Computed values

DFT (r2SCAN) gives orthorhombic Pb3WO5BrCl in Cmcm, no. 63 a lattice parameter a of 5.650 Å, a unit-cell edge length b of 13.29 Å, a cell length c of 11.19 Å, a ρ_calc of 7.907 g cm⁻³, a mean NN distance of 2.245 Å and a d_min(Br–first shell) of 3.110 Å.
In the lab, Li3BN2 (I41/amd) shows a = 6.6, c = 10.35 Å (powder XRD). In the lab, Li3BN2 (α, tetragonal, P42212) shows a density of 1.747 g/cm³ (calculated from X-ray cell). DFT-PBEsol gives body-centered tetragonal Li3BN2 a lattice parameter a of 6.568 Å, a cell length c of 10.19 Å, a ρ_calc of 1.802 g cm⁻³ and a mean NN distance of 1.690 Å.
DFT-PBE gives Nb4CN3 in P3m1 (-1.5% biaxial strain in the (0001) plane) a lattice parameter a of 3.170 Å, a cell length c of 12.10 Å, a ρ_calc of 6.711 g cm⁻³, a mean NN distance of 2.004 Å, a d_min(Nb–first shell) of 1.975 Å and a d_max from Nb to its first coordination shell of 2.116 Å.
In the lab, CoFe2O4 (Fd-3m) at ambient pressure shows a = 8.381 Å (powder X-ray diffraction). In the lab, CoFe2O4 (spinel, Fd-3m) at ambient pressure shows a density of 5.29 g/cm³ (X-ray density). DFT-PBEsol predicts that cubic CoFe2O4 in Fd-3m, no. 227 (P = 5 GPa) has a lattice parameter a of 7.993 Å, a ρ_calc of 6.103 g cm⁻³, a mean NN distance of 1.887 Å, a d_min(O–first shell) of 1.875 Å, a d_max from O to its first coordination shell of 1.918 Å and a volume change of -1.979 %.
Experiment gives YTaO4 (phase not stated) at ambient pressure a density of 7.5 g/cm³ (Nb-activated phosphor). DFT-PBE predicts that YTaO4 in P-4m2 (at 3 GPa) has a lattice parameter a of 3.574 Å, a cell length c of 5.388 Å, a ρ_calc of 8.055 g cm⁻³, a mean NN distance of 2.101 Å, a d_min(O–first shell) of 2.024 Å and a d_max from O to its first coordination shell of 2.576 Å.
DFT-PBEsol gives orthorhombic InBAsP in Pmn2_1, no. 31 a lattice parameter a of 3.691 Å, a unit-cell edge length b of 7.598 Å, a cell length c of 5.325 Å, a ρ_calc of 5.149 g cm⁻³, a mean NN distance of 2.125 Å and a d_min(In–first shell) of 2.486 Å.
DFT-PBE predicts that Ge3Si5C4 in Pm (at 15 GPa) has a lattice parameter a of 4.658 Å, a unit-cell edge length b of 2.830 Å, a cell length c of 11.26 Å, a ρ_calc of 4.553 g cm⁻³, a mean NN distance of 1.886 Å and a d_min(Si–first shell) of 1.817 Å.
DFT-PBEsol gives tetragonal Fe3Ni2 in P4/mmm, no. 123 ((001) biaxial strain, ε = -1%) a lattice parameter a of 2.418 Å, a cell length c of 18.27 Å, a ρ_calc of 8.861 g cm⁻³, a mean NN distance of 2.418 Å, a d_min(Fe–first shell) of 2.418 Å and a d_max from Fe to its first coordination shell of 2.584 Å.
DFT (r2SCAN) gives monoclinic LaY5Al2O12 in Cm, no. 8 a lattice parameter a of 11.24 Å, a unit-cell edge length b of 8.844 Å, a cell length c of 5.407 Å, a ρ_calc of 5.123 g cm⁻³, a mean NN distance of 1.995 Å and a lattice angle β of the conventional cell of 90.38 °.
DFT-PBE gives rhombohedral GaAl3PAs3 in R3m, no. 160 ((0001) biaxial strain, ε = +1%) a lattice parameter a of 4.056 Å, a cell length c of 39.15 Å, a ρ_calc of 3.631 g cm⁻³, a mean NN distance of 2.455 Å, a d_min(Al–first shell) of 2.390 Å and a d_max from Al to its first coordination shell of 2.484 Å.
DFT-PBE gives orthorhombic GeWO5 in Pmma, no. 51 (+0.5% uniaxial strain parallel to [100]) a lattice parameter a of 6.800 Å, a unit-cell edge length b of 3.730 Å, a cell length c of 6.161 Å, a ρ_calc of 7.152 g cm⁻³, a mean NN distance of 1.899 Å and a d_min(Ge–first shell) of 1.865 Å.
DFT-PBEsol gives orthorhombic MgZnH2F2 in Cmmm, no. 65 a lattice parameter a of 6.394 Å, a unit-cell edge length b of 6.895 Å, a cell length c of 2.843 Å, a ρ_calc of 3.437 g cm⁻³ and a mean NN distance of 1.896 Å.
PBE+D3(BJ) predicts that ZrPt3Se8 in P2/m (at 6 GPa) has a lattice parameter a of 6.286 Å, a unit-cell edge length b of 3.695 Å, a cell length c of 10.08 Å, a ρ_calc of 9.283 g cm⁻³, a mean NN distance of 2.530 Å and a d_min(Pt–first shell) of 2.475 Å.
r2SCAN+D3(BJ) gives orthorhombic GaB7N8 in Imm2, no. 44 a lattice parameter a of 2.578 Å, a unit-cell edge length b of 26.57 Å, a cell length c of 4.546 Å, a ρ_calc of 2.745 g cm⁻³ and a mean NN distance of 1.477 Å.
rev-vdW-DF2 predicts that rhombohedral GeBiGaTe4 in R3m, no. 160 ((0001) biaxial strain, ε = -1%) has a lattice parameter a of 4.184 Å, a cell length c of 40.70 Å, a ρ_calc of 6.956 g cm⁻³, a mean NN distance of 2.931 Å, a d_min(Bi–first shell) of 3.047 Å and a d_max from Bi to its first coordination shell of 3.267 Å.
DFT (LDA) gives Ta4NbC5 in R-3m (+3% biaxial strain in the (0001) plane) a lattice parameter a of 3.224 Å, a cell length c of 37.49 Å, a ρ_calc of 12.95 g cm⁻³, a mean NN distance of 2.238 Å, a d_min(C–first shell) of 2.231 Å and a d_max from C to its first coordination shell of 2.250 Å.
DFT-PBE gives monoclinic Nb3TiO8 in C2/m, no. 12 a lattice parameter a of 9.715 Å, a unit-cell edge length b of 5.954 Å, a cell length c of 4.853 Å, a ρ_calc of 5.379 g cm⁻³, a mean NN distance of 2.027 Å and a lattice angle β of the conventional cell of 90.75 °.
PBE+U gives hexagonal Gd3Rh9Sn3Si2 in P-62m, no. 189 a lattice parameter a of 9.853 Å and a cell length c of 3.529 Å.
DFT-PBEsol predicts that TaTiRu2Rh2Co2 in Pmmm (+1.2% biaxial strain in the (001) plane) has a lattice parameter a of 3.734 Å, a unit-cell edge length b of 3.827 Å, a cell length c of 7.449 Å, a ρ_calc of 11.77 g cm⁻³, a mean NN distance of 2.629 Å and a d_min(Ta–first shell) of 2.657 Å.
DFT-PBEsol predicts that Ge2Si in C2/m (+1% biaxial strain in the (010) plane) has a lattice parameter a of 17.41 Å, a unit-cell edge length b of 3.943 Å, a cell length c of 8.001 Å, a ρ_calc of 4.308 g cm⁻³, a mean NN distance of 2.414 Å and a d_min(Si–first shell) of 2.373 Å.
As measured, PbZrO3 (Pbam) has a density of 8.3 g/cm³. DFT-PBEsol predicts that PbZrO3 in I4/m has a lattice parameter a of 13.09 Å, a cell length c of 3.962 Å, a ρ_calc of 6.784 g cm⁻³, a mean NN distance of 2.023 Å and a shortest distance between lead and a neighbouring atom of 2.220 Å.
rev-vdW-DF2 predicts that orthorhombic W2O3S3 in Cmm2, no. 35 has a lattice parameter a of 7.167 Å, a unit-cell edge length b of 8.984 Å, a cell length c of 5.782 Å, a ρ_calc of 4.567 g cm⁻³, a mean NN distance of 1.991 Å and a d_min(O–first shell) of 1.724 Å.
DFT-PBEsol gives Zr2NbN3 in P-3m1 a lattice parameter a of 3.177 Å, a cell length c of 7.734 Å, a ρ_calc of 7.797 g cm⁻³ and a mean NN distance of 2.233 Å.
DFT-PBEsol predicts that orthorhombic Pb2BiTaO6 in Amm2, no. 38 has a lattice parameter a of 8.067 Å, a unit-cell edge length b of 6.330 Å, a cell length c of 6.517 Å, a ρ_calc of 8.985 g cm⁻³, a mean NN distance of 2.068 Å and a d_min(Ta–first shell) of 1.849 Å.